When In2Ge2O7 (C2/m) is measured, the band gap is 4.43 eV. At the GW (G₀W₀@r²SCAN) level, thortveitite-type In2Ge2O7 (C2/m) shows a calculated band-gap energy of 4.49 eV.
In the lab, S (native sulfur, Fddd) shows a band gap of 2.6 eV (approximate). According to hybrid DFT (HSE06), trigonal elemental sulfur (S) (P3₂21) has a calculated band-gap energy of 2.94 eV.
According to r²SCAN+rVV10, monoclinic sodium yttrium chloride (P2₁/c) has a calculated band-gap energy of 5.74 eV.
According to hybrid DFT (HSE06), tetragonal BeAl₂S₄ (I-42m) has a calculated band-gap energy of 4.00 eV.
At the DFT (r2SCAN) level, cubic LaAg₃Ni₄O₁₂ (Im-3) shows a calculated band-gap energy of 0.00 eV.
According to hybrid DFT (HSE06), monoclinic Y₂OSe₂ (C2/m) has a calculated band-gap energy of 2.55 eV.
Measurements on TiO2 (tetragonal) find a band gap of 3.1 eV. At the hybrid DFT (HSE06) level, ramsdellite TiO2 (Pnma) shows a calculated band-gap energy of 4.13 eV.
According to r²SCAN+U, monoclinic NaFeTi₃O₈ (Cm) has a calculated band-gap energy of 2.92 eV.
According to hybrid DFT (HSE06), Sr2P2S6 (P21/c) has a calculated band-gap energy of 4.26 eV.
According to DFT-PBEsol, orthorhombic NbCoAl (Cmcm) has a calculated band-gap energy of 0.00 eV.
According to hybrid DFT (HSE06), hexagonal potassium calcium fluorocarbonate (KCa(CO₃)F) (P-6m2) has a calculated band-gap energy of 6.17 eV.
At the hybrid DFT (HSE06) level, elpasolite Rb₂KScF₆ (Fm-3m) shows a calculated band-gap energy of 8.68 eV.
At the hybrid DFT (HSE06) level, Lu2MnSe4 (Fd-3m) shows a calculated band-gap energy of 2.17 eV.
At the hybrid DFT (HSE06) level, low-pressure magnesium boronitride shows a calculated band-gap energy of 2.53 eV.
At the DFT-PBEsol level, cubic BaFeO₃ (Pm-3m) shows a calculated band-gap energy of 0.00 eV.
At the hybrid DFT (HSE06) level, tetragonal Rb₂HgSnTe₄ (I-42m) shows a calculated band-gap energy of 1.33 eV.
At the DD-r²SCANH with spin-orbit coupling level, tetragonal strontium gallium tantalate (Sr₂GaTaO₆) (I4/m) shows a calculated band-gap energy of 6.61 eV.
When CaMnGe2O6 (C2/c) is measured, the band gap is 3.44 eV (powder, diffuse reflectance). At the r²SCAN+U level, monoclinic CaMnGe₂O₆ (C2/c) shows a calculated band-gap energy of 1.96 eV.
According to r²SCAN+rVV10, orthorhombic PdSbO₄ (Cmmm) has a calculated band-gap energy of 0.00 eV.
At the hybrid DFT (HSE06) level, trigonal AlSiSe₃ (P-31m) shows a calculated band-gap energy of 2.52 eV.
At the hybrid DFT (HSE06) level, CuAlTeS (I212121) shows a calculated band-gap energy of 1.77 eV.
According to hybrid DFT (HSE06), orthorhombic KEr₂CuSe₄ (Cmcm) (remark: 4f levels left out) has a calculated band-gap energy of 1.75 eV.
At the hybrid DFT (HSE06) level, monoclinic NaGeSbO₅ (C2/c) shows a calculated band-gap energy of 4.23 eV.
At the DFT (r2SCAN) level, NbMoC (Fdd2) shows a calculated band-gap energy of 0.00 eV.